* MoCoSr<sub>2</sub>O<sub>6</sub> (Fm-3m), under 4.5 GPa pressure: PET-OMat-S (machine-learned potential) volume 12 Å³ per atom
* alpha-germanium monosulfide: rev-vdW-DF2 volume 21 Å³ per atom [experiment: volume = 20.48 Å³/atom (diffraction)]